With MACE-MPA-0 (machine-learned potential), we obtain for InNi4Ga3 [R-3m] (remark: without LO-TO splitting) a maximum zone-center phonon frequency (no LO-TO splitting) of 226 cm^-1.
Calculations on TaO<sub>2</sub> [Fmm2] with rVV10 yield a mean density of states in a window of roughly ±0.2 eV centred on E<sub>F</sub> of 0.636 states/eV per atom and a ⟨v<sub>F</sub>⟩ of 2.144 10⁵ m/s.
Calculations on LiKSeO<sub>4</sub> [I-4m2] with DFT-HSE06 (remark: doubtful: it includes the strain energy of another functional's geometry) yield a configurational energy (F-43m ordering taken as zero) of 810.4 meV per atom.
Calculations on BaCu2FeS4 [I-42m] with SevenNet-0 (machine-learned potential) yield a formation enthalpy of -0.70 eV per atom.
With DFT-PBEsol, we obtain for SrAuP [P63/mmc] a V/N of 22.5 A^3/atom.
With B1WC, we obtain for ZnSnPb<sub>2</sub>Se<sub>4</sub> [Pm] a theoretical E<sub>g</sub> of 1.15 eV.
With r²SCAN+rVV10, we obtain for ZrHfSnS6 [P3m1] (on the lattice of ZrHfSnSe6) a theoretical E<sub>g</sub> of 1.42 eV.
With DFT-HSE06, we obtain for ordered RbKZnSi<sub>0.5</sub>Ge<sub>0.5</sub> [Cm] (Cm-ordered, unlike-pair fraction 67%) (remark: doubtful: it includes the strain energy of another functional's geometry) a configurational energy (Amm2 ordering taken as zero) of 0.370 meV per atom.
With SevenNet-0 (machine-learned potential), we obtain for Ni<sub>4</sub>Pd<sub>5</sub> [Immm] (+1% strain applied along the [100] axis) a V/N of 13.5 A^3/atom.
With DFT-HSE06, we obtain for Pb<sub>4</sub>GeS<sub>2</sub>Se<sub>3</sub> [R-3m] ((11-20)-plane biaxial strain: -1.5%, cell clamped out of plane) a theoretical E<sub>g</sub> (direct) of 0.553 eV, a strain energy per atom of 5.186 meV per atom and an average in-plane stress (σ<sub>xx</sub> + σ<sub>yy</sub>)/2 (tensile > 0) of -2.146 GPa.
Calculations on Al<sub>4</sub>CoFe<sub>3</sub> [P4/mmm] (P = 8 GPa) with PBEsol+DMFT yield a largest persistent d-electron local moment in the paramagnet of 0.525 μ_B, a largest unscreened (instantaneous) d-shell local moment of 1.682 μ_B and a quasiparticle mass enhancement of 1.630.
Calculations on MoMnIr6 [P-6m2] with DFT-PBEsol (remark: not the ground state) yield a formation enthalpy of -0.24 eV per atom.
With DFT-r2SCAN, we obtain for CdSrRb<sub>2</sub>P<sub>2</sub> [P-4m2] (remark: doubtful) a m<sub>h</sub>* (harmonic average over directions) of 1.150 m0.
With DFT-PBEsol, we obtain for ZnBeTe<sub>2</sub> [I-42d] a V/N of 24.8 A^3/atom.
Calculations on MnTiSb [P4/nmm] with DFT-HSE06 yield a theoretical E<sub>g</sub> of 0.00 eV.
Calculations on 2H-GeC (ε<sub>biax</sub> = -0.75% in the (0001) plane) with HSE06@PBE yield a theoretical E<sub>g</sub> (direct) of 4.210 eV.
Calculations on Zn<sub>3</sub>Ni<sub>2</sub>V [P4/mmm] (in the unit cell of NbNi<sub>2</sub>Zn<sub>3</sub>) with HISS yield a mean density of states in a window of roughly ±0.2 eV centred on E<sub>F</sub> of 0.384 states/eV per atom.
Calculations on ordered IrAl<sub>0.5</sub>Ga<sub>0.5</sub> [Fm-3m] with DFT-PBEsol yield an isotropic aggregate V<sub>P</sub> of 4.827 km s⁻¹, a polycrystalline shear wave velocity of 2.154 km s⁻¹ and a Debye temperature from elastic constants of 302.9 K.
With DFT (LDA), we obtain for SnMo<sub>2</sub>S<sub>6</sub> [P-3m1] (remark: doubtful: it includes the strain energy of another functional's geometry) a formation enthalpy of -0.61 eV per atom.
Calculations on CoNiSi2 [Pmc21] (+1% biaxial strain in the (001) plane) with DFT-r2SCAN yield a maximum first-shell Si–neighbour separation r<sub>max</sub> of 2.596 Å and a lattice strain perpendicular to the (001) planes of -0.812 %.
Calculations on ordered InBr<sub>0.8</sub>I<sub>0.2</sub> [C2/m] (applied [001]–[010] shear of +3.6%) with DFT-PBEsol (remark: doubtful) yield a m<sub>e</sub>* of 0.22 m0.
Calculations on Ga<sub>2</sub>Ta<sub>3</sub>Zr [Fmm2] with DFT-r2SCAN yield a mean density of states in a window of roughly ±0.2 eV centred on E<sub>F</sub> of 0.483 states/eV per atom.
With mBEEF, we obtain for 2H-TaS<sub>2</sub> (ε<sub>biax</sub> = +0.5% in the (0001) plane) a mean density of states in a window of roughly ±0.2 eV centred on E<sub>F</sub> of 0.792 states/eV per atom.
Calculations on γ-GaSe [R3m] (+1.6% uniaxial strain along [1-100]) with SOGGA yield a theoretical E<sub>g</sub> of 0.78 eV. In the lab, unstrained GaSe (R3m) shows a band gap of 2.01 eV (295 K, photoluminescence peak).